Computed values

* CaPdTe in F$\bar{4}$3m: PBEsol (remark: without LO-TO splitting) highest zone-center phonon frequency 195 cm-1
* Al3NPAs in P3m1, -1% uniaxial strain along [1-100]: PET-OMAD-S (machine-learned potential) (remark: without LO-TO splitting) highest zone-center phonon frequency 673 cm-1
* In6P2As3Sb in P3m1: r2SCAN (remark: without LO-TO splitting) highest zone-center phonon frequency 320 cm-1
* InAsS$_3$ in Cmc2$_1$: rVV10 (remark: without LO-TO splitting) highest zone-center phonon frequency 318 cm-1
* RbLiZnF$_6$ in P312, +0.75% uniaxial strain along [0001]: r2SCAN (remark: without LO-TO splitting) highest zone-center phonon frequency 488 cm-1
* PtTiNb$_2$S$_8$ in P3m1: r2SCAN+D3(BJ) (remark: without LO-TO splitting) highest zone-center phonon frequency 401 cm-1
* YRuCu in Imma, +2% biaxial strain in the (001) plane: PET-OMat-S (machine-learned potential) (remark: without LO-TO splitting) highest zone-center phonon frequency 238 cm-1
* ZnTlAlSeTe3 in P1: vdW-DF2 (remark: without LO-TO splitting) highest zone-center phonon frequency 295 cm-1
* zinc metatitanate in P$\bar{1}$: r2SCAN (remark: without LO-TO splitting) highest zone-center phonon frequency 851 cm-1
* RhCuAl4 in P3m1: PET-OMAD-S (machine-learned potential) (remark: without LO-TO splitting) highest zone-center phonon frequency 338 cm-1
* CsAu$_2$PSe$_4$ in I222, at 1.5 GPa: HSE06 (remark: without LO-TO splitting) highest zone-center phonon frequency 449 cm-1
* NaLaVO4 in P4/nmm, -2.25% uniaxial strain along [001], other dimensions held: r2SCAN (remark: not the ground state; without LO-TO splitting) highest zone-center phonon frequency 981 cm-1
* CGe$_2$Si$_5$ in P3m1: LDA (remark: without LO-TO splitting) highest zone-center phonon frequency 640 cm-1
* SrGa$_2$H$_2$ in P$\bar{3}$m1: PET-OMAD-S (machine-learned potential) (remark: without LO-TO splitting) highest zone-center phonon frequency 1314 cm-1
* CdInAlSe$_4$ in I$\bar{4}$: r2SCAN (remark: without LO-TO splitting) highest zone-center phonon frequency 365 cm-1
* ZnCd5Te6 in R3: r2SCAN (remark: without LO-TO splitting) highest zone-center phonon frequency 161 cm-1
* Zr$_2$MoCu in P4/mmm, on the lattice of Zr2MoAu: r2SCAN (remark: doubtful; without LO-TO splitting) highest zone-center phonon frequency 208 cm-1
* K$_2$BaSnI$_6$ in R3, +1.6% uniaxial strain along [11-20], other dimensions held: r2SCAN (remark: without LO-TO splitting) highest zone-center phonon frequency 105 cm-1
* MoIr$_2$Al in P4/mmm: r2SCAN (remark: without LO-TO splitting) highest zone-center phonon frequency 376 cm-1
* SrNiSi in P4/nmm: HISS (remark: without LO-TO splitting) highest zone-center phonon frequency 360 cm-1
* B$_2$NP in I$\bar{4}$2d: r2SCAN (remark: without LO-TO splitting) highest zone-center phonon frequency 931 cm-1
* CaS3 in Aea2: PBEsol (remark: without LO-TO splitting) highest zone-center phonon frequency 480 cm-1
* YLuV$_2$Se$_8$ in I$\bar{4}$: PBEsol (remark: without LO-TO splitting) highest zone-center phonon frequency 341 cm-1
* Pd$_3$In in Pm$\bar{3}$m, +2% uniaxial strain along [001]: LDA (remark: without LO-TO splitting) highest zone-center phonon frequency 214 cm-1
* In$_2$GaAlAs$_4$ in Cm, on the lattice of In2GaAlSb4: PBEsol (remark: without LO-TO splitting) highest zone-center phonon frequency 260 cm-1
* TaNiP in P63/mmc: HSE06 (remark: without LO-TO splitting) highest zone-center phonon frequency 484 cm-1
* lithium hexafluorotitanate in Fm$\bar{3}$m: PET-MAD-S 1.6 (machine-learned potential) (remark: without LO-TO splitting) highest zone-center phonon frequency 664 cm-1
* PbCu$_2$O$_3$ in Cmmm, on the lattice of BaCu2O3: MACE-MPA-0 (machine-learned potential) (remark: without LO-TO splitting) highest zone-center phonon frequency 516 cm-1
* Co$_2$SnGe$_2$ in P$\bar{3}$m1: r2SCAN (remark: without LO-TO splitting) highest zone-center phonon frequency 318 cm-1
* Ba$_2$RuRhGe$_2$ in P$\bar{4}$m2: PBEsol (remark: without LO-TO splitting) highest zone-center phonon frequency 256 cm-1
* lithium hexafluoroarsenate in Fm$\bar{3}$m: PBEsol (remark: without LO-TO splitting) highest zone-center phonon frequency 671 cm-1; vs experiment: LiAsF6 (R-3): highest zone-centre phonon = 712 cm⁻¹ (powder, infrared absorption)
* MgPbZnSe$_3$ in P3m1, on the lattice of MgHgZnSe3: HSE06 (remark: without LO-TO splitting) highest zone-center phonon frequency 324 cm-1